Ga2AlN2Sb in No. 156 by GGA-PBEsol (remark: without LO-TO splitting) -> highest zone-center phonon 648 cm⁻¹
chalcopyrite MgSiN2 in I-42d, +2% uniaxial strain along [110] by GGA-PBEsol -> volume 10.7 Å³ per atom
HgZnGa4S8 in No. 5, under 1.5 GPa by GGA-PBE -> lattice constant a 12.24 Å, lattice constant b 5.220 Å, lattice constant c 10.43 Å, density 4.409 g/cm³, mean distance to the nearest neighbour 2.328 Å, shortest distance from S to its first shell of neighbours 2.303 Å
monoclinic GaAlO3 in C2/m by AM05 -> electron effective mass 0.31 electron masses
KNaNiF4 in Fmm2, -2% biaxial strain in the (110) plane by r²SCAN -> volume 13.5 Å³ per atom
cubic GeTe in Fm-3m by GGA-PBE -> formation energy -0.08 eV per atom; vs experimental value: GeTe (R3m): formation enthalpy -49.5 kJ/mol, or -0.2565 eV/atom (powder, 298 K)
SiO2 in P6222, +2.4% biaxial strain in the (10-10) plane by r²SCAN -> lattice constant c 5.677 Å, density 2.379 g/cm³, mean distance to the nearest neighbour 1.617 Å, shortest distance from O to its first shell of neighbours 1.615 Å, longest distance from O to its first shell of neighbours 1.625 Å, strain normal to the (10-10) plane -2.490 %; vs experimental value: unstrained SiO2 (high quartz (hexagonal), P6222): a = 5.01, c = 5.47 Å (high-temperature form); unstrained SiO2 (β-quartz, P6222): density 2.533 g/cm³
aphthitalite (K3NaS2O8), under 7.5 GPa by GGA-PBEsol -> lowest optical phonon at the zone centre (negative if imaginary) 69.00 cm⁻¹, mean electronic relative permittivity 2.539, long-wavelength refractive index (mean over directions) 1.593, birefringence (extraordinary less ordinary index) 0.023; vs experimental value: K3NaS2O8 (glaserite, P-3m1) at ambient pressure: refractive index 1.4901 (single crystal, at 589 nm, in the basal plane), size of the birefringence 0.006
LaH2F in No. 191 by r²SCAN (remark: doubtful) -> hole mass (harmonic mean over directions) 0.383 m_e
SnSiO4 in No. 3 by GGA-PBEsol -> density 3.933 g/cm³, mean distance to the nearest neighbour 1.716 Å, lattice constant a 5.752 Å, lattice constant b 4.987 Å, lattice constant c 9.313 Å, β of the conventional cell 91.78 °
W3GeSi5 in No. 42, under 10 GPa by GGA-PBE (remark: doubtful) -> density of states within about 0.2 eV of the Fermi level 0.087 states/eV per atom
ZrRu3C in No. 221 by PET-OMat-S (machine-learned potential) -> lowest optical phonon at the zone centre (negative if imaginary) 155.2 cm⁻¹
SnSSe, sheet by HSE06@PBE (remark: doubtful) -> electron affinity 4.78 eV
Na2Zn3Te4 in No. 215 by PET-OMAD-S (machine-learned potential) -> volume 29.6 Å³ per atom
VMn3O8 in No. 166, +0.75% strain applied along the [11-20] axis by PBE+D3(BJ) -> lattice constant a 5.780 Å, lattice constant c 13.61 Å, density 4.330 g/cm³, mean distance to the nearest neighbour 1.919 Å, shortest distance from V to its first shell of neighbours 1.924 Å, longest distance from V to its first shell of neighbours 1.933 Å
B2 TiRu in No. 221, (110) in-plane biaxial strain of +1.6% by GGA-PBEsol (remark: without LO-TO splitting) -> highest zone-center phonon 228 cm⁻¹
NiCu9 in No. 187, +1% strain applied along the [11-20] axis by GGA-PBEsol -> magnetic moment 0.01 μB per atom
cubic tungsten trioxide, (001) in-plane biaxial strain of +1% by PET-OMat-S (machine-learned potential) -> lowest optical phonon at the zone centre (negative if imaginary) -112.9 cm⁻¹
CoFe in No. 221, +3% strain applied along the [111] axis by rSCAN -> density of states within about 0.2 eV of the Fermi level 0.267 states/eV per atom, spin polarisation near the Fermi level -0.03 %, largest spin moment on one atom 3.178 μB; vs experimental value: unstrained CoFe (Pm-3m): ordered moment 2.9 μB (for Fe)
Co2FeAl in Fm-3m, +1% uniaxial strain along [001] by WC (remark: doubtful) -> density of states within about 0.2 eV of the Fermi level 0.266 states/eV per atom, spin polarisation near the Fermi level 65.31 %
NbNH in Pmn21 by SevenNet-0 (machine-learned potential) -> volume 9.6 Å³ per atom
ditungsten carbide in No. 60, +1.6% strain applied along the [001] axis by GGA-PBEsol -> volume 12.4 Å³ per atom
Mg2ZnO3 in No. 164, (0001) in-plane biaxial strain of -2% by DFT-LDA (remark: without LO-TO splitting) -> highest zone-center phonon 658 cm⁻¹
TaMo3S8 in No. 25 by PBE+D3(BJ) -> formation energy -1.04 eV per atom